Computed values

Zr4IrCu [P4/mmm, #123] by DFT-r2SCAN => density 8.817 g cm⁻³, average nearest-neighbor distance 2.859 angstrom, cell length a 3.277 angstrom, cell parameter along the c axis 10.88 angstrom, average bond length from Zr to its 14 closest atoms 3.154 angstrom
MgLaCu2 [P6_3/mmc, #194] by TM (remark: doubtful: it includes the strain energy of another functional's geometry) => E_f -0.1 eV atom⁻¹
LaPdGaN [P4/nmm] by DFT-r2SCAN => E_f -1.1 eV atom⁻¹
HfZrNi2Au2Al2 [P-3m1, #164], superlattice with 2/2 periodicity by PET-OMat-S (machine-learned potential) => K0 140 GPa
Cu2ScAlO4 [R-3m, #166], superlattice with 1/1 periodicity by DFT-PBEsol => C44 25.89 GPa, median energy of optical transitions 4.930 eV, Hill-averaged Poisson ratio 0.342, polycrystalline longitudinal sound velocity 6.976 km/s, polycrystalline transverse sound velocity 3.417 km/s, ΘD (elastic) 509.5 K
WPtRhCo [Pma2, #28], superlattice with 2/2 periodicity by r²SCAN+rVV10 (remark: doubtful: it includes the strain energy of another functional's geometry) => E_f -0.2 eV atom⁻¹
VMnCr [Cmmm, #65], superlattice with 1/1 periodicity by DFT (LDA) => mean density of states in a window of roughly ±0.4 eV centred on EF 0.920 states/eV per atom
RbZnP [P6_3/mmc, #194] by optB88-vdW => hole effective mass (harmonic mean over directions) 0.155 m_0, shear modulus (VRH average) 24.08 GPa, isotropic Young's modulus in the Voigt–Reuss–Hill (VRH) scheme 58.38 GPa, C11 92.52 GPa, C12 24.67 GPa, C13 8.98 GPa
W6SnPb [Pm-3], 1 + 1 superlattice by AM05 => mean density of states in a window of roughly ±0.4 eV centred on EF 0.527 states/eV per atom, shear modulus (VRH average) 108.7 GPa, isotropic Young's modulus in the Voigt–Reuss–Hill (VRH) scheme 286.4 GPa, maximum zone-centre vibrational frequency of the computational cell 214.6 cm^-1, Hill-averaged Poisson ratio 0.317, polycrystalline longitudinal sound velocity 4.759 km/s
L21 TaCo2Al by WC => net spin moment 0.5 μB per atom; vs expt.: saturation moment per atom = 0.375 μB
SrCaAu2Bi2 [P3m1], 1 + 1 superlattice by DFT-HSE06 => mean density of states in a window of roughly ±0.4 eV centred on EF 0.050 states/eV per atom
BaC2 [C2/m, #12] by DFT-PBEsol => E_f 0.1 eV atom⁻¹; vs expt.: BaC2 (I4/mmm): formation enthalpy = -18 kcal/mol (298 K)
Ni2CuAuSn8 [P4/mmm, #123], superlattice with 1/1 periodicity by LDA (VWN) => mean density of states in a window of roughly ±0.4 eV centred on EF 0.443 states/eV per atom
NbVRu4Zn2 [P4/mmm, #123], superlattice with 1/1 periodicity by DFT-r2SCAN => cell volume per atom 14 Å³/atom
HfZrTeSe [Pm, #6], superlattice with 2/2 periodicity by MS-PBEl => mean density of states in a window of roughly ±0.4 eV centred on EF 0.386 states/eV per atom
TaNbMo2C2 [P3m1] by PET-OMat-S (machine-learned potential) => C44 84.95 GPa, Hill-averaged Poisson ratio 0.303, polycrystalline longitudinal sound velocity 6.167 km/s, polycrystalline transverse sound velocity 3.280 km/s, ΘD (elastic) 460.2 K